{"compound": "Ca3N2", "space_group": "C2/m, no. 12", "method": "PBEsol", "formation energy per atom [eV/atom]": -0.8, "experiment": "Ca3N2 (Ia-3): formation enthalpy -439 kJ/mol (by oxide melt drop solution calorimetry)"}
{"compound": "Ba3SrPd4Ag2", "space_group": "C2", "method": "PET-OMAD-S (machine-learned potential)", "formation energy per atom [eV/atom]": -0.5}
{"compound": "Cs2InSb", "space_group": "Amm2, no. 38", "method": "HSE06", "formation energy per atom [eV/atom]": -0.4}
{"compound": "Ca3Ag2Zn2P4", "space_group": "P-3m1, no. 164", "method": "PET-OMat-S (machine-learned potential)", "formation energy per atom [eV/atom]": -0.7}
{"compound": "BaB2SiTe6", "space_group": "P1, no. 1", "method": "PET-MAD-S 1.6 (machine-learned potential)", "formation energy per atom [eV/atom]": -0.4}
{"compound": "cubic TiS2", "method": "vdW-DF2", "formation energy per atom [eV/atom]": -1.5, "experiment": "TiS2 (P-3m1): formation enthalpy -407.1 kJ/mol, or -1.4064 eV/atom (298 K)"}
{"compound": "cristobalite-type GeO2", "space_group": "P41212, no. 92", "method": "HSE06", "formation energy per atom [eV/atom]": -1.7, "experiment": "GeO2 (phase not stated): formation enthalpy -580 kJ/mol, or -2 eV/atom (298 K)"}
{"compound": "TaTi2Ru3", "space_group": "P4/mmm, no. 123", "method": "LDA", "formation energy per atom [eV/atom]": -0.6}